DFT results

Compound, Space group, System, Theory, Remark, Volume [Å³/atom], experiment
hafnium zirconium vanadium nitride HfZrVN3, P3m1, -, DFT-PBE, doubtful, 10.9, -
magnesium aluminum niobium oxide Mg4AlNbO8, I-4, -, DFT-PBE, -, 12.9, -
GaInAsSb, R3m, -, DFT-PBE, -, 29.8, -
ordered Zr1.5Hf1.5N4, Imm2, -, DFT-PBE, -, 13.6, -
lanthanum iron aluminum oxide La2FeAlO6, Fm-3m, at a pressure of 6 GPa, DFT-PBEsol, "doubtful: the cells may be in different spin or electronic states, so their differences needn't come from the stated change", 10.8, -
K2CaC2O6, R-3m, [1-100] axis strained uniaxially by +3%, PBEsol+D3, -, 13.4, unstrained K2CaC2O6 (R-3m): volume = 13.80 Å³/atom (diffraction)
tantalum germanide TaGe, P63/mmc, -, DFT-r2SCAN, -, 16.8, -
In2GaSb3, Imm2, -, PET-MAD-S 1.6 (machine-learned potential), -, 32.9, -